Simulation summary

[PBEsol] Sn2Cu3Co3 (Amm2, No. 38): atomic volume = 13 Å^3/atom
[LDA] Pt2Cu (Fd-3m): DOS near E_F (about ±0.2 eV) = 0.430 states/eV per atom
[HSE06] CsInBiH (P3m1), -1% biaxial strain in the (0001) plane: a = 4.738 Å, c = 6.873 Å, mass per unit volume = 5.689 g/cm³, average distance from each atom to its closest neighbor = 2.380 Å, minimum first-shell distance around H = 1.828 Å, d_max from H to its first coordination shell = 1.828 Å
[r2SCAN] ordered InP0.5As0.5 (Pm, No. 6): a = 7.355 Å, unit-cell parameter b = 4.248 Å, c = 10.39 Å, mass per unit volume = 5.147 g/cm³, average distance from each atom to its closest neighbor = 2.580 Å, lattice angle β of the conventional cell = 90.04 °
[PBEsol] Mg2SrP2 (I4/mmm, No. 139): directional harmonic mean hole mass ⟨1/m_h*⟩⁻¹ = 0.453 m0, polycrystalline shear modulus in the Voigt-Reuss-Hill approximation = 14.51 GPa, Hill-averaged Young's modulus = 39.62 GPa, elastic modulus C11 = 119.9 GPa, elastic modulus C12 = 14.11 GPa
[WC] LiS8 (Cm): DOS near E_F (about ±0.2 eV) = 0.203 states/eV per atom
[rVV10] C6H11NO5 (P1, No. 1): atomic volume = 8 Å^3/atom [measured: volume 8.15 Å³/atom (150 K, diffraction)]
[r2SCAN+rVV10] ordered Ta0.25Nb0.75C (P2_1/m, No. 11), at 3 GPa: calculated bandgap energy = 0.0 eV
[mBEEF] Al3CoNi2 (P3m1, No. 156): magnetic moment per atom = 0.3 μ_B/atom
[HISS] La2Co2SiGeP2 (P21/m), spins alternating (010) planes: magnetic moment per atom = 0.0 μ_B/atom
[CHGNet 0.3.0 (machine-learned potential)] WCrN2 (Cm, No. 8), -1.5% biaxial strain in the (001) plane: atomic volume = 9 Å^3/atom
[r2SCAN+rVV10] InB2N3 (P6_3/m, No. 176): directional harmonic mean hole mass ⟨1/m_h*⟩⁻¹ = 1.641 m0